{"formula": "Ca₂MnN₂", "sg": "C2/m", "xc": "MACE-MPA-0 (machine-learned potential)", "remark": "not the ground state", "volume [A^3/atom]": 15}
{"formula": "AgScMnCl₆", "sg": "P312", "xc": "DFT-PBEsol", "volume [A^3/atom]": 23}
{"formula": "Ta", "sg": "Im-3m", "observed": "volume 18.06 Å³/atom (diffraction)", "xc": "DFT-PBEsol", "volume [A^3/atom]": 18}
{"formula": "Hf₂Ti₂CN₃", "sg": "P3m1", "xc": "DFT (r2SCAN)", "volume [A^3/atom]": 11}
{"formula": "ScYTl₂Te₃S", "sg": "Pm", "xc": "DFT (r2SCAN)", "volume [A^3/atom]": 31}
{"formula": "Nb3WB4", "sg": "Cm", "xc": "hybrid DFT (HSE06)", "volume [A^3/atom]": 11}
{"formula": "ordered Hg₀.₅Zn₀.₅S₀.₅Te₀.₅", "sg": "I2₁2₁2₁", "case": "under uniaxial strain of +0.75% in the [001] direction", "xc": "DFT (r2SCAN)", "volume [A^3/atom]": 27}
{"formula": "PdF₄", "sg": "Fdd2", "observed": "volume 12.57 Å³/atom (diffraction)", "xc": "MACE-MPA-0+D3(BJ) (machine-learned potential)", "volume [A^3/atom]": 13}